[GGA-PBE] marcasite FeS2 [Pnnm, no. 58], under uniaxial strain of +1.6% in the [001] direction: volume per atom = 14 Å3/atom [measured: unstrained FeS2 (Pnnm): volume 13.61 Å³/atom (diffraction)]